MGGAC gives ordered In₀.₂₅Ga₀.₅Al₀.₂₅Sb (space group P3m1) a directional harmonic mean hole mass ⟨1/mh*⟩⁻¹ of 0.212 m_0.
HSE gives Ba3Lu4O9 (space group R3) (+1.5% uniaxial strain along [1-100]) a calculated electronic band gap of 5.0 eV. Experiment gives unstrained Ba3Lu4O9 (R3) a band gap of 5.64 eV (powder, diffuse reflectance).
PET-OMAD-S (machine-learned potential) gives strontium ruthenium iridium arsenide (SrRuIrAs₂) (space group I4̄m2) a ΔEf of -0.6 eV/atom.
N12 predicts that AgFPbSe (space group P4/nmm) (-1.5% biaxial strain in the (001) plane, other dimensions held) has a static dielectric constant κ of 54.